Q: What does EV93 give for Pb substituting for Li (site 2 of 5) in Li4WO5 (space group P-1) (1 in 16)?
A: The theoretical widest gap near the Fermi level is 2.842 eV and the theoretical gap between filled and empty levels is 0.000 eV.
Measurements on undoped Li4WO5 (P-1) find a band gap of 4.12 eV (powder, UV-Vis diffuse reflectance).

Task: estimate the MS1 result for GaAlBN3 (space group P21).
Answer: theoretical widest gap near the Fermi level 4.498 eV and theoretical gap between filled and empty levels 4.498 eV